Computed values

Task: estimate the GGA-PBE result for CoAg2Al in P3m1 (spins ferromagnetic).
Answer: volume 15.4 A^3/atom

Task: estimate the MEAM (force field) result for cubic Cu in Fm-3m ((001) in-plane biaxial strain of +0.8%).
Answer: volume 11.8 A^3/atom
As measured, unstrained Cu (Fm-3m) has a volume of 11.83 Å³/atom (diffraction).